DFT results

1. In2GaAlAs4 (P-4m2): PET-OMat-S+D3(BJ) (machine-learned potential) formation energy -0.2 eV/atom
2. Hg3STe2 (P63mc): DFT-PBEsol B0 45 GPa
3. Ta4NiAl (I422): LDA (VWN) average DOS within approximately ±0.2 eV of the Fermi level 0.987 states/eV per atom
4. AuNbTi (P4/nmm): DFT-PBEsol average DOS within approximately ±0.2 eV of the Fermi level 0.909 states/eV per atom, VRH shear modulus G 56.63 GPa, Hill-averaged Young's modulus 152.7 GPa, C11 225.0 GPa, C12 127.6 GPa, C13 139.1 GPa
5. Al3In3Sb2As4 (P3m1), at 1 GPa: DFT-r2SCAN lowest q = 0 optical phonon frequency ν_opt (minus sign if imaginary) 30.48 cm^-1
6. Ba2LaTaO6 (R-3), +1.2% biaxial strain in the (10-10) plane: DFT-r2SCAN elastic strain energy 1.461 meV/atom, average in-plane stress (tensile positive) 1.843 GPa
7. RuV2Ti2 (R-3m): DFT-PBEsol average volume per atom 14 Å³ per atom
8. 3R-CuYO2, +2% uniaxial strain along [11-20]: DFT-PBEsol (remark: without LO-TO splitting) highest optical phonon frequency at Γ 674 cm^-1
9. GaV2C MAX phase: DFT-r2SCAN phonon contribution to the basal-plane electrical resistivity at room temperature 17.71 μΩ·cm, ρc (phonon-limited, 300 K) 42.63 μΩ·cm, electron-phonon mass enhancement parameter λ 0.324, electron mean free path λ (300 K) 5.718 nm
10. ZnCo2ZrHf (Imm2): DFT-PBEsol Debye temperature from elastic constants 300.2 K
11. ZnNi2Sc3 (P4/mmm), +1.2% biaxial strain in the (100) plane: DFT-HSE06 average volume per atom 17 Å³ per atom
12. Mn2La2O3Te2 (I4/mmm), -2.4% biaxial strain in the (100) plane: DFT-PBEsol lowest q = 0 optical phonon frequency ν_opt (minus sign if imaginary) 48.33 cm^-1
13. thallium hexafluoroantimonate (C2/m): DFT-PBEsol volumetric mass density 3.648 g/cc, mean nearest-neighbor separation 2.015 angstrom, length of lattice vector a 11.34 angstrom, b 6.597 angstrom, c-axis lattice parameter 6.553 angstrom, lattice angle β of the conventional cell 125.2 degrees
14. BiBa2Br (C2/m): DFT-PBEsol (remark: doubtful) average electronic part of the relative permittivity 8.186, directionally averaged long-wavelength refractive index 2.861
15. WPtBaO6 (P312): r²SCAN+D3(BJ) formation energy -2.0 eV/atom
16. SnCrS2 (R-3m): MACE-MPA-0 (machine-learned potential) (remark: not the ground state) B0 52 GPa
17. GaIr2Sc (Fm-3m), +2% biaxial strain in the (110) plane: WC average DOS within approximately ±0.2 eV of the Fermi level 0.162 states/eV per atom, mean Fermi speed 4.061 10⁵ m/s
18. vanadium (Fddd): DFT-r2SCAN volumetric mass density 6.303 g/cc, mean nearest-neighbor separation 2.413 angstrom, length of lattice vector a 2.413 angstrom, b 4.983 angstrom, c-axis lattice parameter 8.928 angstrom, mean V-site bond distance (CN = 10) 2.641 angstrom [observed: V (cubic, Im-3m): density 6110 kg/m³ (298 K)]
19. TaSe2H (Cm): DD-r²SCANH calculated bandgap 2.5 eV
20. AuAgZr (I4mm): BEEF-vdW formation energy -0.3 eV/atom
21. Heusler Co2MnSi (Fm-3m): BLYP average volume per atom 12 Å³ per atom [observed: volume 11.09 Å³/atom (diffraction)]
22. HgGa2Se2 (R-3m): PET-OMat-S (machine-learned potential) (remark: doubtful: it relaxed to a cell whose proportions differ from the given one's by over 8%) average volume per atom 31 Å³ per atom
23. Zr3As4 (I-43d): mBEEF calculated bandgap 0.0 eV
24. InAlP2 (P-4m2): DFT-r2SCAN average volume per atom 23 Å³ per atom
25. cadmium germanium phosphide chalcopyrite, -3% biaxial strain in the (110) plane, other dimensions held: HISS (remark: without LO-TO splitting) highest optical phonon frequency at Γ 446 cm^-1
26. Ga3InPSb2As (Pmm2), -3% uniaxial strain along [001], other dimensions held: M06-SX calculated bandgap 0.7 eV
27. Cd3ZnTe3S (Pmm2), +2% uniaxial strain along [001]: DFT-HSE06 (remark: without LO-TO splitting) highest optical phonon frequency at Γ 251 cm^-1
28. Pd5SnSe2 (I4/mmm): r²SCAN+D3(BJ)-ATM average volume per atom 18 Å³ per atom
29. YLaP2 (P4/mmm): DFT-r2SCAN average DOS within approximately ±0.2 eV of the Fermi level 0.053 states/eV per atom
30. TaSc6O12 (R-3): MACE-MPA-0 (machine-learned potential) average volume per atom 12 Å³ per atom
31. AcLiPH (P4/nmm): DD-r²SCANH calculated bandgap 1.5 eV
32. hcp gold (P63/mmc): WC average DOS within approximately ±0.4 eV of the Fermi level 0.295 states/eV per atom